At the r²SCANh level, rutile NiF$_{2}$ (P4$_{2}$/mnm) shows a spin moment of Ni of 1.74 μB. In experiments on NiF2 (P42/mnm), the ordered moment is 2 μB (tetragonal, for Ni, 23 K).
At the rev-vdW-DF2 level, CdCl2-type NiCl$_{2}$ shows a spin moment of Ni of 1.45 μB. As measured, NiCl2 (R-3m) has an ordered moment of 2.11 μB (CdCl2 type, for Ni).
According to PBE0, antiperovskite MgNi$_{3}$C has a spin moment of Ni of 0.10 μB.
According to BEEF-vdW, Ni$_{2}$Mo$_{3}$O$_{8}$ (P6$_{3}$mc) has a spin moment of Ni of 1.52 μB. When it is measured, the ordered moment is 1.47 μB (hexagonal, polar honeycomb M2Mo3O8 type, single crystal, for Ni, 2 K, single-crystal neutron diffraction).
At the HSE06+D3 level, millerite (NiS) (R3m) (remark: D3 may have made this false) shows a spin moment of Ni of 1.16 μB. Measurements on NiS (P63/mmc) find an ordered moment of 1.45 μB (powder, for Ni, 4.2 K, neutron diffraction).
At the AM05 level, Ni (Fm$\bar{3}$m) shows a spin moment of Ni of 0.68 μB. Experiment gives Ni (Fm-3m) an ordered moment of 0.62 μB (for Ni, neutron scattering).
According to r²SCANh, 1T-NiTe$_{2}$ has a spin moment of Ni of 0.50 μB.
According to revPBE, NiSO$_{4}$ (Cmcm) has a spin moment of Ni of 1.60 μB. As measured, it has an ordered moment of 2.1 μB (CrVO4 type, for Ni, neutron diffraction).